| formula | space group | case | method | remark | calculated E_g [eV] | measured |
|---|---|---|---|---|---|---|
| Ta₂YLuO₈ | C2 | in the ScYTa₂O₈ lattice | HSE03 | - | 5.40 | - |
| Al₂Ga₃In₃N₈ | Cm | - | PBE0+D3(BJ)-ATM | - | 2.53 | - |
| SnSi7 | P-43m | +0.5% uniaxial strain along [110] | r2SCAN | - | 0.38 | - |
| Ti2Ru4PtAl3 | R3m | - | LDA | - | 0.00 | - |
| ZrCrN2 | P-6m2 | on the lattice of ZrMoN2 | SCAN | doubtful | 0.00 | - |
| Pd₂Pt | Fmmm | - | PBE | - | 0.00 | - |
| Li₃Fe | Pm-3m | - | r2SCAN | - | 0.00 | - |
| Al₂YLuO₆ | R32 | - | HSE06@PBE | - | 7.18 | - |
| NaLiPNbS₆ | R3 | - | GW (G0W0 from PBE) | - | 1.73 | - |
| ZrHf₃S₈ | C2/m | under uniaxial strain of +1% in the [001] direction | PBE+D3(BJ) | - | 0.77 | - |
| SnTiCd₂O₆ | R3 | biaxial ε_∥ = -1%, (0001) plane | LAK | - | 3.08 | - |
| Sb₄SSeTe₄ | C2/m | - | HSE06@PBE | doubtful: the step to a band edge, which was taken from another method's bands, may not hold here | 0.00 | - |
| BaSrZrSnO6 | I-4 | - | HSE06@PBE | - | 5.60 | - |
| MoSeTe | R3m | biaxial ε_∥ = +2%, (0001) plane | HSE06@PBE | - | 0.85 | - |
| germylene | P4₃2₁2 | sheared by +2.25% between the [100] and [001] axes | HSE06@PBE | - | 1.54 | - |
| ZrGeSi₄N₈ | R3m | - | PBE | - | 1.35 | - |
| spinel cobalt(II,III) oxide | - | -2.25% (111) biaxial strain, out-of-plane dimension fixed | PBEsol | not the ground state; doubtful: the gap is so narrow that the bands may be crossed or inverted | 0.07 | - |
| Sn₂TiSiO₈ | P3m1 | - | HSEsol | - | 4.82 | - |
| TaNb₂TiC₄ | P2/m | under uniaxial strain of +3% in the [100] direction | LAK | - | 0.00 | - |
| Sn₂S₃Se | P3m1 | sheared by +0.75% between the [11-20] and [1-100] axes | HSE06@PBE | - | 1.19 | - |
| Ta₂Li₁₆P₈O | R-3 | - | WC | - | 1.78 | - |
| SnAl₂SrO₆ | I-42m | - | PBEsol | - | 0.94 | - |
| SnGeSeTe | Pmc2₁ | - | GW (G0W0 from PBE) | - | 0.57 | - |
| Li2SrGeS4 | I-42m | +1.6% biaxial strain in the (001) plane | GW (G0W0 from PBE) | - | 3.68 | unstrained Li2SrGeS4 (I-42m): band gap 3.75 eV (powder, optical absorption edge) |
| SnGaFe₆ | P-6m2 | - | r2SCAN | - | 0.00 | - |
| AlInPAs | R3m | - | LDA | - | 0.81 | - |
| Sn₂GeSiO₈ | C2 | under uniaxial strain of +1.5% in the [100] direction | RPBE | - | 2.42 | - |
| NiCoFe₂B₄ | Pm | -1.5% (100) biaxial strain, out-of-plane dimension fixed | PBE | - | 0.00 | - |
| HfO2 | Pca21 | - | GW (G0W0 from PBE) | - | 6.02 | HfO2 (P21/c): band gap 5.9 eV |
| α-quartz germanium dioxide | - | - | HSE06@PBE | - | 5.29 | band gap 6.6 eV (hexagonal, quartz type) |
| CdCl2-type nickel chloride | R-3m | biaxial ε_∥ = +2%, (0001) plane | HSE06 | - | 4.12 | unstrained NiCl2 (R-3m): band gap 4.7 eV (single crystal, 100 K, photoconductivity) |
| 3R-molybdenum disulfide | - | +1% (0001) biaxial strain, out-of-plane dimension fixed | PBEsol | - | 0.75 | - |